First-principles data

Formula & Space group & System & Functional & Mean atomic volume [Å³/atom] & experimental value \\
\hline
rock-salt CSi & - & under uniaxial strain of +1.2% in the [111] direction & PET-OMat-S (machine-learned potential) & 8.5 & unstrained CSi (24-layer polytype, R3m): volume = 10.37 Å³/atom (diffraction) \\
CdZnS2 & P3m1 & P3m1 order with 50% unlike pairs & PBEsol & 21.9 & - \\
AgCsO & Cmcm & - & PBEsol & 29.2 & AgCsO (I4/m): volume = 27.01 Å³/atom (diffraction) \\
CGeSi2 & Pm & at p = 3 GPa & PW91 & 15.6 & - \\